{"formula": "matlockite-type barium fluoroiodide", "xc": "PBEsol, Reuss's bound at 300 K", "BR (300 K, PBEsol) [GPa]": 24.4, "observed": "bulk modulus = 36 GPa (powder, high-pressure X-ray diffraction)"}
{"formula": "LuYH3", "sg": "Fd-3m", "xc": "PBEsol, Reuss's bound at 300 K", "BR (300 K, PBEsol) [GPa]": 72}